Calculations on Ca3SiO [Imma] (+1% biaxial strain in the (001) plane) with r²SCAN+D3(BJ) yield a calculated band gap of 0.2 eV. In the lab, unstrained Ca3SiO (Imma) shows a band gap of 0.87 eV (powder, diffuse reflectance).